DFT results

With DD-RSH-CAM with spin-orbit coupling, we obtain for orthorhombic Pb$_{2}$BrCl$_{3}$ (Pmn2$_{1}$, No. 31) a calculated VBM–CBM gap of 4.51 eV. With r2SCAN, we obtain for GdRh2GeSi (I4mm) a total magnetic moment per atom of 0.00 μB per atom. With BEEF-vdW, we obtain for AgCrSe2 (P63mc) a volume per atom of 22.2 Å³/atom. In experiments on AgCrSe2 (R3m), the volume is 20.74 Å³/atom (300 K, diffraction). Calculations on triclinic AgPdF$_{6}$ (P$\bar{1}$, No. 2) with PBE yield a total magnetic moment per atom of 0.00 μB per atom. With r2SCAN+U, we obtain for RbMn2Cl6 (I-4m2) a total magnetic moment per atom of 1.00 μB per atom. Calculations on Mg(OH)2 (P31m) with r2SCAN+D3 yield a formation energy of -1.83 eV per atom. Experimentally, Mg(OH)2 (P-3m1) has a formation enthalpy of -924.66 kJ/mol (298 K). With r2SCAN+U fit to orders, mean field, we obtain for cubic MgNi$_{3}$O$_{4}$ (Pm$\bar{3}$m, No. 221) (transition: Néel) a mean-field T_N from exchange constants fitted to magnetic orderings of 476 K. Calculations on tetragonal TiNiPd$_{2}$ (P4/mmm, No. 123) with r2SCAN yield a formation energy of -0.54 eV per atom. With DD-r2SCANH with spin-orbit coupling, we obtain for monoclinic FrRbHfF$_{6}$ (Cm, No. 8) a calculated VBM–CBM gap of 11.66 eV. With r2SCAN, we obtain for cubic LuNi$_{4}$Sb (F$\bar{4}$3m, No. 216) a D$_{calc}$ of 10.47 g/cm³, a cohesive energy of the solid of 4.57 eV per atom and a Fermi-level density of states of 1.099 per eV per atom. With r2SCAN, we obtain for tetragonal Mn$_{2}$Co$_{3}$NiGe$_{2}$ (P$\bar{4}$m2, No. 115) a formation energy of -0.30 eV per atom. With r2SCAN, we obtain for tetragonal YRe$_{4}$Al$_{8}$ (I4/mmm, No. 139) a total magnetic moment per atom of 0.00 μB per atom. With HSE06, we obtain for orthorhombic Hf$_{2}$ON$_{2}$ (Pbcn, No. 60) a calculated VBM–CBM gap of 3.04 eV. Calculations on orthorhombic Ac$_{3}$Pd$_{4}$Bi (Pmmm, No. 47) with r2SCAN yield a formation energy of -0.91 eV per atom. With r2SCAN+D4, we obtain for monoclinic P$_{3}$N$_{5}$H$_{4}$Br$_{6}$ (Cm, No. 8) a D$_{calc}$ of 2.94 g/cm³. With r2SCAN, we obtain for Mn4Ni3Cu3Al2 (P-6m2) a volume per atom of 12.8 Å³/atom. Calculations on Fe3O2Br5 (Imm2) with PBE+U yield a volume per atom of 32.4 Å³/atom. With r2SCAN+U, we obtain for KScV3O5 (Pm) a formation energy of -2.49 eV per atom. Calculations on rhombohedral LuSn$_{2}$NbO$_{6}$ (R3m, No. 160) with HSE06 yield a calculated VBM–CBM gap of 3.48 eV. With r2SCAN, we obtain for LiNi2Sn (F-43m) a D$_{calc}$ of 7.80 g/cm³, an energy above the convex hull of competing phases of 89 meV atom⁻¹, a cohesive energy of the solid of 3.69 eV per atom and a Fermi-level density of states of 0.55 per eV per atom. Calculations on cubic neodymium dodecaboride (NdB$_{12}$) (Fm$\bar{3}$m, No. 225) with PBE yield a volume per atom of 8.4 Å³/atom. With HSE06, we obtain for KB3O5 (C2) a calculated VBM–CBM gap of 6.70 eV. With r2SCAN, we obtain for trigonal CsCu$_{3}$OTe (P3m1, No. 156) a total magnetic moment per atom of 0.00 μB per atom. With r2SCAN, of the electrons alone, we obtain for BeF2 (I-43m) a refractive index n of 1.233 and a birefringence Δn of 0.000. When BeF2 (amorphous) is measured, the refractive index is 1.275 (visible light, printed wavelength doubtful). With PBE, we obtain for cubic terbium mononitride (TbN) (Fm$\bar{3}$m, No. 225) a formation energy of -1.63 eV per atom. Measurements on it find a formation enthalpy of -332 kJ/mol (rock salt). With r2SCAN, we obtain for orthorhombic BaAgO$_{2}$ (Cmcm, No. 63) a calculated VBM–CBM gap of 0.00 eV. Calculations on rhombohedral SrGa$_{3}$Te$_{4}$ (R$\bar{3}$m, No. 166) with r2SCAN+rVV10 yield a calculated VBM–CBM gap of 1.06 eV. Calculations on triclinic Ca$_{2}$Hf$_{5}$O$_{12}$ (P$\bar{1}$, No. 2) with PBE yield a calculated direct gap E$_{g}$^dir of 4.46 eV. Calculations on cubic NdInTe$_{2}$ (Fd$\bar{3}$m, No. 227) (nonmagnetic calculation) with PBE yield a D$_{calc}$ of 5.91 g/cm³. Calculations on trigonal Cr$_{2}$MoO$_{6}$ (P312, No. 149) with PBE yield a total magnetic moment per atom of 0.00 μB per atom. With r2SCAN+rVV10, we obtain for monoclinic MnS$_{2}$O$_{7}$ (C2, No. 5) a volume per atom of 12.7 Å³/atom. With r2SCAN, we obtain for rhombohedral potassium thioantimonite (K$_{3}$SbS$_{3}$) (R3m, No. 160) a volume per atom of 30.8 Å³/atom.